Simulation summary

PET-MAD-S 1.6 (machine-learned potential) run on LaAgSb (P63/mmc), Bi substituting for Sb, 1 in 12 finished: ΔE_sub = 0.41 eV
PBEsol run on Ni3Pd3InSn (Pm) finished: ΔEf = -0.29 eV/atom
r2SCAN+D3(BJ) run on 2H-tungsten(IV) selenide, Al substituting for W, 1 in 8 finished: a-axis lattice constant = 3.338 Å, cell length c = 12.94 Å, mean dopant–neighbour distance over the 6 closest atoms = 2.528 Å, relative change in volume per atom = 1.474 %
PBEsol run on Y2IrNi(010) surface (P21/m), 6.1 Å film finished: computed Eg = 0.00 eV
PBEsol run on ZnInPS(11-20) surface (R3m), 8.0 Å film finished: ionization potential = 5.63 eV
PBEsol run on HfV2B6 (P-31m), Al substituting for B, 1 in 18 finished: electronic density of states near the Fermi level (within about 0.4 eV) = 0.413 states/eV per atom
PBEsol run on W2PtPd3(110) surface (Pmm2), 4.5 Å film finished: electronic density of states near the Fermi level (within about 0.2 eV) = 0.803 states/eV per atom
PBEsol run on AgCuGeSe3 (Cc) finished: ΔEf = -0.18 eV/atom
PBEsol run on Mg2Zr2Zn(101) surface (I4/mmm), 9.3 Å film finished: work function φ = 3.48 eV
vdW-DF-C09 run on Mg3YScCo2 (C2/m) finished: electronic density of states near the Fermi level (within about 0.4 eV) = 0.848 states/eV per atom
r²SCAN run on PdCu (R-3m) finished: atomic volume = 13.4 Å3/atom [experiment: PdCu (Pm-3m): volume 13.34 Å³/atom (diffraction)]
vdW-DF2 run on Sr4RhPt (C2/c) finished: electronic density of states near the Fermi level (within about 0.4 eV) = 0.475 states/eV per atom
PET-OMat-S (machine-learned potential) run on orthorhombic ruthenium diboride, P substituting for B, 1 in 16 finished: ΔE_sub = 1.22 eV
PBEsol run on ordered Sn0.2Ge0.4Si0.4 (Imm2) finished: electronic density of states near the Fermi level (within about 0.4 eV) = 0.062 states/eV per atom
r2SCAN+rVV10 run on HfBr2I2 (P2/c), neutral vacancy on the Hf sublattice, 30-atom cell finished: computed maximum gap around the Fermi energy = 1.109 eV, computed gap between the highest occupied and lowest unoccupied levels = 1.109 eV
HSE06 run on Mg2Au3Bi(101) surface (P4/mmm), 6.3 Å film finished: computed Eg = 0.00 eV
PBEsol run on Zr6RuBi2 (P31m) finished: electronic density of states near the Fermi level (within about 0.4 eV) = 0.920 states/eV per atom
HSE06 run on CsAuS (Cmcm) finished: a-axis lattice constant = 7.099 Å, lattice parameter b = 8.597 Å, cell length c = 6.964 Å
LDA run on RuRhAlSi (F-43m) finished: computed Eg = 0.00 eV
PBEsol run on YPt2Zn (P4/mmm) finished: electronic density of states near the Fermi level (within about 0.4 eV) = 0.248 states/eV per atom
HSE06 run on ordered TaAs0.4P0.6 (P-6m2), neutral vacancy on the P sublattice (site 2 of 2), 30-atom cell finished: electronic density of states near the Fermi level (within about 0.4 eV) = 0.237 states/eV per atom
PET-OMat-S (machine-learned potential) run on Pd7Te (Fm-3m), neutral vacancy on the Pd sublattice (next to 12 Pd), 32-atom cell, Te-rich finished: formation enthalpy = 1.18 eV
HSE06 run on Ru5CuAl6 (C2/m), Pb substituting for Al (next to 6 Al, 2 Cu and 6 Ru), 1 in 12 finished: ΔE_sub = 3.07 eV
AM05 run on anti-Ruddlesden-Popper Na4OI2, Se substituting for I, 1 in 10 finished: total magnetic moment per cell = 1 Bohr magnetons, maximum atom-resolved spin moment = 0.259 Bohr magnetons